Formula, Symmetry, System, experiment, Method, Remark, Result
MgZnO2, No. 160, ε_biax = -3% in the (0001) plane, -, GGA-PBE, -, V/N 11.8 Å³/atom
SnSi2O6, C222, -, -, GGA-PBEsol, doubtful, harmonic mean of the directional hole effective masses 1.931 m_0
ZrTi3O8, No. 12, -, -, GGA-PBE, -, calculated Eg^dir 1.964 eV
Cs3TaO8, No. 121, ε_biax = +1.5% in the (110) plane, -, HSE06@PBE, -, calculated Eg^dir 5.504 eV
ZrTi, No. 221, under 5 GPa, -, GGA-PBE, without LO-TO splitting, highest-frequency Γ mode without LO–TO splitting 210 cm-1
Sc2O3 (scandium oxide), No. 167, using the In2O3 cell parameters, unstrained Sc2O3 (Ia-3): band gap = 5.7 eV, HSE06 hybrid DFT, -, calculated Eg^dir 5.847 eV
Au (gold), -, -, volume = 16.96 Å³/atom (diffraction), GGA-PBEsol, -, V/N 17.0 Å³/atom
ScInN2, No. 123, -0.75% [001] uniaxial strain, -, GGA-PBEsol, doubtful, harmonic mean of the directional hole effective masses 0.512 m_0
WReSe4, No. 187, -, -, DFT-LDA, -, density of states N(E) averaged over approximately EF ± 0.2 eV 0.584 states/eV per atom; largest atomic spin magnetic moment 0.000 Bohr magnetons
SnGe5, P3m1, at 6 GPa, -, GGA-PBE, -, density of states N(E) averaged over approximately EF ± 0.2 eV 0.039 states/eV per atom
RuNi7Si4, No. 164, -, -, WC, -, calculated Eg 0.00 eV
AlInGa2O6, No. 146, -, -, GGA-PBE, -, D_calc 6.004 g/cm^3; avg. NN distance rNN 1.951 Å; lattice constant a 5.123 Å; unit-cell parameter c 13.77 Å; average distance from the Al site to its 6 nearest neighbors 1.951 Å